| compound | symmetry | functional | E_f [eV/atom] | experimental value |
|---|---|---|---|---|
| hexagonal KHf2TaN4 | P63mc | r2SCAN | -1.4 | - |
| orthorhombic SiSe2 | Fdd2 | r²SCAN+rVV10 | -0.5 | SiSe2 (Ibam): formation enthalpy = -180 kJ/mol (298 K, thermochemical tables) |
| Zn2OH(OH) | Pmn21 | r2SCAN | -1.0 | - |
| CaMg6Cu6 | Immm | r2SCAN | -0.1 | - |
| orthorhombic CsLa2AgSe4 | Cmcm | r²SCAN+rVV10 | -1.8 | - |
| trigonal YCdAsSe | P3m1 | r²SCAN+rVV10 | -1.3 | - |
| monoclinic YZnF5 | C2/c | r2SCAN | -3.6 | - |
| trigonal SrMg5Zn12N12 | P-31m | HSEsol | -0.3 | - |
| triclinic BaPbAl4O2(BO3)4 | P-1 | r2SCAN | -2.8 | - |
| hexagonal Ta2Co3Ga | P63/mmc | r2SCAN | -0.2 | - |
| cubic LiCuZnAl | F-43m | r2SCAN | -0.2 | - |
| Nd2Te3O12 | C2/c | r2SCAN | -1.8 | - |
| cubic Ca4Ir7As6 | Im-3m | r2SCAN | -0.8 | - |
| tetragonal ZnBeO2 | P41212 | r2SCAN | -2.2 | - |
| rhombohedral CaGa2AlAs3 | R3m | r²SCAN+rVV10 | -0.7 | - |
| monoclinic Y2HfSnW2O12 | Pc | r2SCAN | -2.9 | - |
| triclinic Ca23ZrW7PoO48 | P-1 | r²SCANh | -3.0 | - |
| rhombohedral LiAsTeO6 | R3 | r²SCAN+rVV10 | -1.4 | - |
| monoclinic Ba3Ti2O6(O2) | C2/m | r²SCAN+U+rVV10 | -3.1 | - |
| Li5Al3Se6Br2 | I-43m | r²SCAN+rVV10 | -1.4 | - |
| Ba6In2O | C2/m | r²SCAN+rVV10 | -0.9 | - |
| rhombohedral ordered Ta7Te5.5Se7.5 | R3 | r2SCAN | -0.7 | - |
| TiMnSi | P-62m | r2SCAN | -0.7 | - |
| trigonal Sc2Ga4O9 | P-3c1 | r2SCAN | -2.6 | - |